DFT results

PET-OMat-S (machine-learned potential) gives orthorhombic Ni₆BiSb (Cmmm) a volume of 13.4 Å³/atom. DFT-LDA gives tetragonal Hg₄S₂SeTe (I-4) a volume of 27.7 Å³/atom. r2SCAN meta-GGA gives LaLuScMg3 (I4/mmm) a volume of 26.7 Å³/atom. DFT (PBEsol) gives tetragonal Cu₄As (I4/m) a volume of 12.3 Å³/atom. Hartree-Fock+SOC gives MgCdZn3Te5 (R3m) a volume of 34.0 Å³/atom. SevenNet-l3i5 (machine-learned potential) predicts that hexagonal BaCdBO₃F (P-6) has a volume of 15.6 Å³/atom. r2SCAN meta-GGA gives hexagonal Cd₂MnS₃ (P6₃mc) (remark: not the ground state) a volume of 24.3 Å³/atom. r²SCAN+rVV10 predicts that monoclinic HfZrPtTe₆ (Cm) has a volume of 29.7 Å³/atom. PET-OMAD-S (machine-learned potential) predicts that tetragonal RbKMgH₄ (I4mm) (pressure: 20 GPa) has a volume of 10.8 Å³/atom. PET-OMAD-S (machine-learned potential) predicts that tetragonal sodium bismuth double tungstate (I-4) has a volume of 13.2 Å³/atom. SevenNet-l3i5 (machine-learned potential) gives InAlP2 (P-4m2) (+0.5% biaxial strain in the (110) plane) a volume of 23.7 Å³/atom. PET-MAD-S 1.6 (machine-learned potential) gives cubic elemental silicon (Ia-3) a volume of 18.4 Å³/atom. When it is measured, the volume is 18.26 Å³/atom (diffraction). DFT (PBEsol) gives tetragonal AlPSe₄ (I-4) a volume of 25.4 Å³/atom. DFT-LDA gives rhombohedral NbBS (R-3m) a volume of 13.4 Å³/atom. DFT (PBEsol) predicts that tetragonal TaPtRhZn (I-4m2) has a volume of 14.6 Å³/atom. HSE06 hybrid DFT predicts that cubic Hf₃Sn (Pm-3n) has a volume of 21.8 Å³/atom. PBEsol+D3(BJ) predicts that KF (Fm-3m) (-1.6% biaxial strain in the (111) plane) has a volume of 17.6 Å³/atom. Measurements on unstrained KF (Fm-3m) find a volume of 19.11 Å³/atom (diffraction). vdW-DF-cx gives Ba2CoGa (R3m) a volume of 31.7 Å³/atom. PET-MAD-S 1.6 (machine-learned potential) gives monoclinic Sc₃AlN₄ (C2/m) (ε_biax = -0.75% in the (001) plane) a volume of 10.4 Å³/atom. WC predicts that YSbO3 (R3m) has a volume of 17.4 Å³/atom. r2SCAN meta-GGA predicts that hexagonal wolfram (P6/mmm) has a volume of 16.3 Å³/atom. As measured, W (Im-3m) has a volume of 15.85 Å³/atom (diffraction). r2SCAN meta-GGA predicts that rhombohedral Nb₂Cr₃Mo (R-3m) (ε_biax = -0.5% in the (0001) plane) has a volume of 14.6 Å³/atom. r2SCAN meta-GGA gives tetragonal Pt₂PdCu₃ (P4/mmm) a volume of 13.4 Å³/atom. SevenNet-0 (machine-learned potential) predicts that CaBiO3 (R3) has a volume of 15.4 Å³/atom. DFT (PBEsol) predicts that trigonal Ir₂Ni (P-3m1) ([11-20] axis strained uniaxially by +2%) has a volume of 13.1 Å³/atom. PET-OMat-S (machine-learned potential) gives cubic NbNi₃ (Pm-3m) a volume of 12.5 Å³/atom. In the lab, NbNi3 (Pmmn) shows a volume of 12.44 Å³/atom (diffraction). HSE12s gives cubic titanium trialuminide ([110] axis strained uniaxially by -0.5%) a volume of 15.4 Å³/atom. r2SCAN meta-GGA predicts that tetragonal ZrTiPd (P4/nmm) has a volume of 18.0 Å³/atom. DFT (PBEsol) predicts that cubic HfNbCr₄ (F-43m) (ε_biax = +3% in the (110) plane) has a volume of 14.3 Å³/atom. r2SCAN meta-GGA gives orthorhombic TiNbMo₆ (Amm2) a volume of 15.9 Å³/atom. SevenNet-0 (machine-learned potential) predicts that SrInFeF6 (P3m1) has a volume of 13.8 Å³/atom. WC predicts that trigonal VMoSi₂C₄ (P3m1) has a volume of 11.2 Å³/atom.